At the LDA level, Cu₂MgSiS₂Se₂ in Fmm2 shows a cell volume per atom of 20 A^3/atom.

According to LDA, SnZnSSe in P2/m has a cell volume per atom of 20 A^3/atom.

At the WC level, InPdNb₂Hf₂ in Pm shows a cell volume per atom of 19 A^3/atom.

At the PET-OMat-S (machine-learned potential) level, ordered Mg₀.₇₅Cd₀.₂₅O in Pmm2 shows a cell volume per atom of 13 A^3/atom.

According to r²SCAN+D3(BJ)-ATM, Zn₄W₂Ti₃Sc₃ in I4/mmm has a cell volume per atom of 17 A^3/atom.

At the PBEsol level, Ni₇Rh in Fm3̄m shows a cell volume per atom of 11 A^3/atom.

According to HSE06, GaBiO₃ in Cm (biaxially strained by +2% in the (001) plane) has a cell volume per atom of 13 A^3/atom.

According to HSE06, NbZrAs in I4/mmm (biaxially strained by -0.8% in the (001) plane) has a cell volume per atom of 18 A^3/atom.

According to HSE06, TaPtAl2 in Cmmm has a cell volume per atom of 15 A^3/atom.

According to optPBE-vdW, Rh₁₀ScZr in C2/m has a cell volume per atom of 15 A^3/atom.

At the B3LYP level, ordered CaSn₀.₅Ge₀.₅Se₂ in P2/m shows a cell volume per atom of 27 A^3/atom.

According to LDA, ordered Sr₀.₅Ca₀.₅AgCuSi₂ in C222 has a cell volume per atom of 17 A^3/atom.

At the PET-MAD-S 1.6 (machine-learned potential) level, In₄CdAs₄Se in R3m shows a cell volume per atom of 29 A^3/atom.

According to r²SCAN+D3(BJ), ordered Cd₀.₂₅Hg₀.₂₅Zn₀.₅S in R3m (uniaxial strain ∥ [112̄0]: -4.5%) has a cell volume per atom of 22 A^3/atom.

According to HSE06, InAuNiPd in P1̄ has a cell volume per atom of 16 A^3/atom.

At the HSE06 level, MgZr4Cu in P4/mmm shows a cell volume per atom of 22 A^3/atom.

According to AM05, ordered Ba₀.₂₅Sr₀.₅Ca₀.₂₅Se in P2/m has a cell volume per atom of 31 A^3/atom.

At the BEEF-vdW level, GaAl3N4 in R3m shows a cell volume per atom of 11 A^3/atom.

At the r²SCAN+rVV10 level, Fe₅Mn₃ in R32 shows a cell volume per atom of 13 A^3/atom.

At the PBEsol level, GaIn₂P₂Sb in P1 shows a cell volume per atom of 26 A^3/atom.

According to r2SCAN, Mg3NP in Pm-3m has a cell volume per atom of 14 A^3/atom.

According to r²SCAN+rVV10, vanadium ditelluride in P6̄m2 (biaxially strained by +2% in the (0001) plane) has a cell volume per atom of 28 A^3/atom. Experimentally, unstrained VTe2 (C2/m) has a volume of 24.47 Å³/atom (diffraction).

According to r2SCAN, Co₃ScLu₂C₆ in C2 has a cell volume per atom of 11 A^3/atom.

At the rev-vdW-DF2 level, h-boron nitride shows a cell volume per atom of 9 A^3/atom. Experiment gives it a volume of 9.04 Å³/atom (diffraction).

According to r2SCAN, Cr₂MnMo₃V₆ in Cmmm has a cell volume per atom of 13 A^3/atom.

According to PBEsol, ordered In₀.₇₅Ga₀.₂₅As₀.₂₅P₀.₇₅ in R3m has a cell volume per atom of 25 A^3/atom.

At the PET-OMat-S (machine-learned potential) level, anti-NiAs-type niobium nitride (biaxially strained by -0.5% in the (112̄0) plane) shows a cell volume per atom of 11 A^3/atom. Experiment gives unstrained NbN (P63/mmc) a volume of 10.55 Å³/atom (diffraction).

At the EAM (force field) level, CuAl in P2₁/m (remark: doubtful: it relaxed to a cell whose proportions differ from the given one's by over 8%) shows a cell volume per atom of 14 A^3/atom. In experiments on CuAl (C2/m), the volume is 14.03 Å³/atom (diffraction).

At the r²SCAN+SOC level, TlCsI₂ in R3m shows a cell volume per atom of 50 A^3/atom.

At the PBEsol level, Sr2AgAl in P4/mmm shows a cell volume per atom of 29 A^3/atom.

At the r2SCAN level, SnInI₂Br in Cm shows a cell volume per atom of 41 A^3/atom.

At the HSE06 level, Cd₃AsClI₂ in Pm shows a cell volume per atom of 36 A^3/atom.